{"formula": "rhombohedral SnGeSeTe", "sg": "R3m", "case": "-3% biaxial strain parallel to (0001)", "xc": "r2SCAN meta-GGA", "mean atomic volume [Å3/atom]": 28.0}
{"formula": "orthorhombic PbGe₃Si", "sg": "Imm2", "xc": "DFT (PBEsol)", "mean atomic volume [Å3/atom]": 25.3}
{"formula": "AlGa3Sb2As2", "sg": "P3m1", "case": "at 4 GPa", "xc": "DFT (PBEsol)", "mean atomic volume [Å3/atom]": 24.2}
{"formula": "trigonal RaCd₂Sb₂", "sg": "P-3m1", "case": "P = 4 GPa", "xc": "r2SCAN-L", "mean atomic volume [Å3/atom]": 31.3}
{"formula": "tetragonal HfRhPdZn", "sg": "I-4m2", "xc": "HSE06 hybrid DFT", "mean atomic volume [Å3/atom]": 15.5}
{"formula": "rhombohedral Ca₃Ta₂O₈", "sg": "R-3m", "xc": "r2SCAN+rVV10", "mean atomic volume [Å3/atom]": 14.3}
{"formula": "Sc3In3Al2N8", "sg": "P2/m", "xc": "DFT (PBEsol)", "mean atomic volume [Å3/atom]": 11.0}
{"formula": "monoclinic Ca₂MgN₂", "sg": "C2/m", "case": "-0.5% biaxial strain parallel to (001)", "xc": "HSE06 hybrid DFT", "mean atomic volume [Å3/atom]": 17.4}
{"formula": "monoclinic Na₂LaBiTeS₃", "sg": "Pm", "case": "under uniaxial strain of -0.5% in the [001] direction", "xc": "DFT (PBEsol)", "mean atomic volume [Å3/atom]": 26.2}
{"formula": "B19 MoIr", "sg": "Pmma", "case": "+2% biaxial strain in the (001) plane", "xc": "MACE-MPA-0 (machine-learned potential)", "mean atomic volume [Å3/atom]": 15.3, "measured": "unstrained MoIr (Pmma): volume = 14.64 Å³/atom (diffraction)"}
{"formula": "SrAg5", "sg": "P6/mmm", "case": "-3% biaxial strain in the (11-20) plane", "xc": "r2SCAN meta-GGA", "mean atomic volume [Å3/atom]": 21.1, "measured": "unstrained SrAg5 (P6/mmm): volume = 21.29 Å³/atom (diffraction)"}
{"formula": "trigonal CaMg₇O₈", "sg": "P3m1", "xc": "r2SCAN meta-GGA", "mean atomic volume [Å3/atom]": 12.4}
{"formula": "HfVB4", "sg": "Pmmm", "case": "1 + 1 superlattice", "xc": "DFT (PBEsol)", "mean atomic volume [Å3/atom]": 8.8}
{"formula": "hexagonal NaAuF₂", "sg": "P6₃/mmc", "xc": "DFT (PBEsol)", "mean atomic volume [Å3/atom]": 12.9}
{"formula": "Cd4ZnTe5", "sg": "Imm2", "xc": "r2SCAN meta-GGA", "mean atomic volume [Å3/atom]": 33.8}
{"formula": "Hf2Si", "sg": "I4/mcm", "case": "+1% uniaxial strain along [110]", "xc": "AM05", "mean atomic volume [Å3/atom]": 18.2}